First-principles data

Sn3S4Se2 (P-3m1), ε_biax = -0.75% in the (0001) plane by MACE-MPA-0+D3(BJ) (machine-learned potential) → ΔE vs. the undeformed cell 1.305 meV/atom, average in-plane normal stress (+ tensile, − compressive) -1.206 GPa
EuTiO3 (Pm-3m), at 12 GPa by GGA-PBEsol → a-axis length 3.808 Å, ρ 7.451 g/cm^3, mean NN distance 2.062 Å, shortest bond length from Eu to its first coordination sphere 2.693 Å, longest Eu bond length in the first coordination shell 2.693 Å, volume change -5.351 % [experimental value: EuTiO3 (Pm-3m) at ambient pressure: a = 3.908 Å (295 K, laboratory powder XRD); EuTiO3 (perovskite type, Pm-3m) at ambient pressure: density 6.952 g/cm³ (X-ray cell volume)]